PBE0 gives C14 Laves phase Fe2Nb a volume of 14 Å³ per atom.
HSE06 hybrid DFT predicts that kagome iron germanide has a volume of 16 Å³ per atom. Experiment gives FeGe (P213) a volume of 12.89 Å³/atom (diffraction).
DFT-LDA predicts that NaBO2 (sodium metaborate) (space group R-3c) has a volume of 10 Å³ per atom. Measurements on it find a volume of 11.08 Å³/atom (diffraction).
BLYP predicts that PbO (lead(II) oxide) (space group P4/nmm) (remark: it relaxed far from the starting structure) has a volume of 48 Å³ per atom. When it is measured, the volume is 19.63 Å³/atom (78 K, diffraction).
SCAN gives HgCl2 (space group Pnma) a volume of 28 Å³ per atom. In the lab, HgCl2 (Pnma) shows a volume of 27.37 Å³/atom (diffraction).
RPBE predicts that Na3Li(SO4)2·6H2O (space group R3c) has a volume of 11 Å³ per atom.
DFT-LDA gives EuF3 (space group Pnma) a volume of 12 Å³ per atom. As measured, it has a volume of 12.74 Å³/atom (diffraction).
HSE06 hybrid DFT gives rock salt barium telluride (space group Fm-3m) a volume of 44 Å³ per atom. When it is measured, the volume is 42.62 Å³/atom (diffraction).